Compound & Space group & System & Functional & Remark & Mean atomic volume [Å^3/atom] & measured \\
\hline
Fr₂BaCl₄ & I4/mmm & - & GGA-PBEsol & - & 43.4 & - \\
NbCo₄Al & F4̄3m & - & LDA & - & 11.4 & - \\
Nb₃Au₂ & I4/mmm & +1.2% (001) biaxial strain & MACE-MPA-0 (machine-learned potential) & - & 18.1 & unstrained Nb3Au2 (I4/mmm): volume 17.34 Å³/atom (diffraction) \\
CsRb₂Au₃Bi₂ & R3̄m & - & LDA & - & 30.7 & - \\
CaInAlF₆ & P312 & - & GGA-PBEsol & - & 16.7 & - \\
Rb₂PdAsP & P2₁/m & - & r²SCAN & - & 29.9 & - \\
WSeS (tungsten sulfoselenide) & P6̄m2 & superlattice with 2/2 periodicity & GFN1-xTB (tight binding) & doubtful: it relaxed to a cell whose proportions differ from the given one's by over 8% & 17.9 & - \\
Y₂OsAgC & P4/mmm & - & MS-PBEl & - & 19.4 & - \\
Ti6TaAlC4 & P-6m2 & - & GGA-PBEsol & - & 12.5 & - \\
AsSeBr & P63mc & - & PET-OMat-S+D3(BJ) (machine-learned potential) & - & 25.6 & - \\
AuIn₂Sn & I4̄m2 & - & LDA & - & 22.2 & - \\
SrSe (strontium selenide) & P6₃/mmc & - & LDA & - & 29.3 & SrSe (Fm-3m): volume 30.23 Å³/atom (diffraction) \\
CsRbSbF₅ & Amm2 & - & GGA-PBEsol & - & 20.3 & - \\
LaZn₃Si & Fmm2 & - & SOGGA & - & 18.0 & - \\
Zr₂AuAg & Pmmm & - & HSE & doubtful: it relaxed to a cell whose proportions differ from the given one's by over 8% & 19.7 & - \\
AgPbCl₃ & Pm & - & r²SCAN & - & 32.6 & - \\
In₅N₂As₂Sb & R3m & - & GGA-PBEsol & - & 23.7 & - \\
CuGaSTe & I212121 & - & LDA & - & 22.1 & - \\
GaP₂ & Pa3̄ & - & LDA & - & 17.0 & - \\
HfTi₃Sn₂C₆ & P3m1 & - & r²SCAN & - & 14.6 & - \\
PtGe (platinum monogermanide) & P4/nmm & - & BLYP & - & 18.0 & PtGe (Pnma): volume 16.08 Å³/atom (diffraction) \\
SrCuAgGeS₃Se & P1 & - & GGA-PBEsol & - & 21.2 & - \\
CsLi₂RhCl₆ & R3̄ & at p = 6 GPa & GGA-PBEsol & - & 21.6 & - \\
Zr₃Rh₂AuAl₃ & P6̄2m & - & rMS-RPBEl & - & 17.7 & - \\